{"compound": "YAlSi2O7", "space_group": "#5", "method": "MACE-MPA-0 (machine-learned potential)", "volume per atom [Å^3/atom]": 11.3}
{"compound": "Zr2NCl", "space_group": "#187", "system": "biaxial ε_∥ = +2.4%, (0001) plane", "method": "PET-OMat-S (machine-learned potential)", "E_strain [meV per atom]": 15.02, "half-trace of the in-plane stress tensor (compression negative) [GPa]": 6.447}
{"compound": "Fe3PdNi2", "space_group": "C2/m", "method": "PET-OMat-S (machine-learned potential)", "lowest zone-center optical phonon frequency (negative if imaginary) [cm-1]": 82.79}
{"compound": "Ni2Te2O9", "space_group": "#43", "method": "PBE+U", "unit-cell edge length a [Å]": 7.112, "b-axis lattice constant [Å]": 28.57, "c-axis length [Å]": 6.527}
{"compound": "In4O4SeS", "space_group": "#187", "system": "biaxial ε_∥ = +0.5%, (0001) plane", "method": "r2SCAN", "unit-cell edge length a [Å]": 3.688, "c-axis length [Å]": 13.11, "ρ [g/cm³]": 6.820, "average nearest-neighbor distance [Å]": 2.327, "minimum distance from In to its nearest neighbors [Å]": 2.200, "maximum first-shell bond length around indium [Å]": 2.265}
{"compound": "Mn4Ni3Pd", "space_group": "#229", "method": "PBE", "average DOS within approximately ±0.4 eV of the Fermi level [states/eV per atom]": 0.700, "largest local magnetic moment (spin contribution) [μ_B]": 3.822}
{"compound": "Zr5CrN6", "space_group": "#47", "method": "PET-OMat-S (machine-learned potential)", "enthalpy of formation [eV/atom]": -1.55}
{"compound": "ScMn2O4", "space_group": "#74", "method": "PBE+U", "enthalpy of formation [eV/atom]": -2.70}
{"compound": "ZnSnO2", "space_group": "P4mm", "method": "LDA", "remark": "without LO-TO splitting", "ω_max(Γ) [cm-1]": 554}
{"compound": "AuGaSSe", "space_group": "#156", "method": "LDA", "volume per atom [Å^3/atom]": 22.6}
{"compound": "CaTiO2S", "space_group": "P4/mmm", "system": "on the lattice of CaTiO2Se", "method": "PBE", "computed smallest direct gap [eV]": 1.423}
{"compound": "HfO2", "space_group": "P42/nmc", "method": "PET-OMAD-S (machine-learned potential)", "lowest zone-center optical phonon frequency (negative if imaginary) [cm-1]": 90.34}
{"compound": "ZrSn3Te8", "space_group": "R-3m", "method": "PBEsol", "average DOS within approximately ±0.4 eV of the Fermi level [states/eV per atom]": 0.623}
{"compound": "TaW2Si6", "space_group": "#12", "method": "r2SCAN", "unit-cell edge length a [Å]": 8.545, "b-axis lattice constant [Å]": 3.223, "c-axis length [Å]": 9.710, "ρ [g/cm³]": 9.619, "average nearest-neighbor distance [Å]": 2.623, "angle β between the conventional lattice vectors a and c [°]": 112.2}
{"compound": "BaCdBiF", "space_group": "#129", "system": "under uniaxial strain of -1% in the [001] direction", "method": "r2SCAN", "remark": "without LO-TO splitting", "ω_max(Γ) [cm-1]": 214}
{"compound": "AgInCr4Se8", "space_group": "F-43m", "system": "-0.75% biaxial strain in the (111) plane", "method": "MACE-MPA-0 (machine-learned potential)", "E_strain [meV per atom]": 0.837, "half-trace of the in-plane stress tensor (compression negative) [GPa]": -0.789}
{"compound": "TlGaSeTe", "space_group": "#69", "method": "PBE", "effective mass of electrons [m_e]": 0.45}
{"compound": "antiperovskite Ti3InC", "method": "MS2", "average DOS within approximately ±0.2 eV of the Fermi level [states/eV per atom]": 0.633}
{"compound": "ordered Cd0.5Zn0.5Te", "space_group": "#115", "method": "PBEsol", "shear modulus (VRH average) [GPa]": 18.52, "polycrystalline Young's modulus (Hill) [GPa]": 49.01, "elastic tensor component C11 [GPa]": 74.92, "elastic tensor component C12 [GPa]": 24.41, "elastic tensor component C13 [GPa]": 38.62}
{"compound": "HfTiO4", "space_group": "I-4m2", "method": "LDA", "computed smallest direct gap [eV]": 2.415}
{"compound": "Ga2AlN3", "space_group": "#9", "system": "under biaxial strain of -3% in the (001) plane, other dimensions fixed", "method": "PBE0@PBE", "computed bandgap [eV]": 4.65, "experiment": "Ga2AlN3 (alloy, P63mc): band gap 4.09 eV (film, photoluminescence peak)"}
{"compound": "YIn2GaN4", "space_group": "#25", "method": "PET-OMat-S (machine-learned potential)", "lowest zone-center optical phonon frequency (negative if imaginary) [cm-1]": -189.0}
{"compound": "SnSi2Ge3", "space_group": "#8", "method": "LDA", "total energy with respect to the Cm configuration with 44% unlike-atom pairs [meV per atom]": 4.921}
{"compound": "In4SbAs3", "space_group": "P-43m", "system": "+3% biaxial strain in the (001) plane", "method": "RPBE", "remark": "without LO-TO splitting", "ω_max(Γ) [cm-1]": 185}
{"compound": "AlSi3", "space_group": "#187", "method": "PBEsol", "average DOS within approximately ±0.2 eV of the Fermi level [states/eV per atom]": 0.378}
{"compound": "iridium(IV) oxide", "system": "nanosheet", "method": "PBEsol", "workfunction [eV]": 6.28}
{"compound": "ordered Zr0.25Ti0.75N", "space_group": "#12", "system": "under uniaxial strain of +1.5% in the [001] direction", "method": "PBE", "volume per atom [Å^3/atom]": 10.3}
{"compound": "AlB2-type niobium diboride", "space_group": "#191", "system": "biaxial ε_∥ = +2.4%, (0001) plane", "method": "optB88-vdW", "lowest zone-center optical phonon frequency (negative if imaginary) [cm-1]": 387.3}
{"compound": "MnCo7", "space_group": "#25", "method": "MACE-MPA-0 (machine-learned potential)", "bulk modulus K [GPa]": 145}
{"compound": "ordered In0.5Ga0.5N", "space_group": "#156", "method": "LDA", "lowest zone-center optical phonon frequency (negative if imaginary) [cm-1]": 102.2}
{"compound": "gallium monotelluride", "system": "nanosheet, cell parameters taken from GaSe", "method": "PBEsol", "computed smallest direct gap [eV]": 2.171}
{"compound": "Pb2ZrTiO6", "space_group": "Pmm2", "system": "-0.75% biaxial strain in the (100) plane", "method": "LDA", "effective mass of electrons [m_e]": 0.30}